First-principles data

1. orthorhombic HfW$_{2}$TiSi$_{4}$ in Pmm2, at 10 GPa: DFT-PBE D(E) averaged from about 0.2 eV below to about 0.2 eV above E$_{F}$ 0.387 states/eV per atom
2. trigonal Sn$_{4}$Si$_{3}$C in P3m1: MS2 average volume per atom 24.5 A^3/atom
3. trigonal HfZr$_{2}$CN$_{2}$ in P3m1, -1.2% uniaxial strain along [0001]: PET-OMAD-S (machine-learned potential) strain energy E$_{s}$ 1.691 meV per atom, uniaxial tensile stress (negative in compression) -3.682 GPa
4. orthorhombic InGa$_{2}$P$_{3}$ in Imm2, at 1 GPa: PET-MAD-S 1.6 (machine-learned potential) bulk modulus K 78 GPa
5. trigonal Hf$_{2}$TiO$_{6}$ in P-3m1, on the lattice of Hf2ZrO6: SCAN calculated E$_{g}$ (direct) 2.236 eV
6. monoclinic TaVO$_{5}$ in P2$_{1}$/m, at 20 GPa: MACE-MPA-0 (machine-learned potential) average volume per atom 12.0 A^3/atom [expt.: TaVO5 (Pnma) at ambient pressure: volume = 16.19 Å³/atom (diffraction)]
7. rhombohedral ordered Al$_{0.5}$In$_{0.5}$N in R-3m: PET-OMAD-S+D3(BJ) (machine-learned potential) ΔH$_{f}$ -0.61 eV atom⁻¹
8. cubic CsTlF$_{3}$ in Fm-3m, +1.6% biaxial strain in the (110) plane: PET-OMAD-S (machine-learned potential) average volume per atom 21.9 A^3/atom
9. cubic Pt$_{2}$SiO$_{4}$ in Fd-3m: PET-OMat-S (machine-learned potential) average volume per atom 11.9 A^3/atom
10. wurtzite CdTe in P63mc: DFT-PBEsol Voigt–Reuss–Hill shear modulus 14.10 GPa, E$_{Hill}$ 38.05 GPa, elastic stiffness c11 61.85 GPa, elastic stiffness c12 34.70 GPa, elastic stiffness c13 28.17 GPa [expt.: CdTe (F-43m): shear modulus = 14.2 GPa; CdTe (cubic, F-43m): Young's modulus = 36.52 GPa]
11. trigonal Cd$_{6}$S$_{3}$SeTe$_{2}$ in P3m1, +3% biaxial strain in the (11-20) plane: DFT-HSE06 calculated band gap 0.47 eV
12. WSeTe, 2D sheet: DFT (LDA) hole effective mass (harmonic mean over directions) 0.529 m0